Sn2SiGeO8 (space group Immm)
functional: r2SCAN
density: 6.266 g/cm³
mean distance to the nearest neighbour: 1.859 Å

ZnHgCdSe₃ (space group P3m1, #156)
functional: PBEsol
density: 6.426 g/cm³
mean distance to the nearest neighbour: 2.544 Å
lattice constant a: 4.208 Å
lattice constant c: 10.37 Å
mean distance from the Se site to its 4 nearest neighbours: 2.585 Å

Nb₄TaP₅ (space group C2/m, #12)
functional: r2SCAN
density: 7.191 g/cm³
mean distance to the nearest neighbour: 2.478 Å
lattice constant a: 11.94 Å
lattice constant b: 3.553 Å
lattice constant c: 8.741 Å
β of the conventional cell: 118.2 °

B4 magnesium oxide
functional: r2SCAN
density: 2.852 g/cm³
lattice constant a: 3.284 Å
mean distance from the Mg site to its 4 nearest neighbours: 1.972 Å
experimental value: MgO (periclase, Fm-3m): density 3.584 g/cm³ (single crystal, 298 K)

YAl2BN4 (space group Pm)
functional: PBE
density: 3.872 g/cm³
mean distance to the nearest neighbour: 1.782 Å
lattice constant a: 4.992 Å
lattice constant b: 3.250 Å
lattice constant c: 5.545 Å
β of the conventional cell: 91.10 °

Ge₃Sn₃N₈ (space group R3̄m, #166)
functional: PBEsol
density: 7.008 g/cm³
mean distance to the nearest neighbour: 1.979 Å
lattice constant a: 6.130 Å
lattice constant c: 14.99 Å
mean distance from the Sn site to its 6 nearest neighbours: 2.157 Å

ZnCaAsI (space group R3m, #160)
functional: PBE
density: 4.053 g/cm³
mean distance to the nearest neighbour: 2.789 Å
lattice constant a: 4.222 Å
lattice constant c: 24.47 Å
mean distance from the As site to its 6 nearest neighbours: 2.792 Å

rocksaline MoMgN₂
functional: LDA
density: 6.461 g/cm³
mean distance to the nearest neighbour: 2.114 Å
lattice constant a: 2.863 Å
lattice constant c: 10.74 Å
mean distance from the Mg site to its 6 nearest neighbours: 2.161 Å
experimental value: a = 2.911, c = 10.55 Å (298 K, diffraction)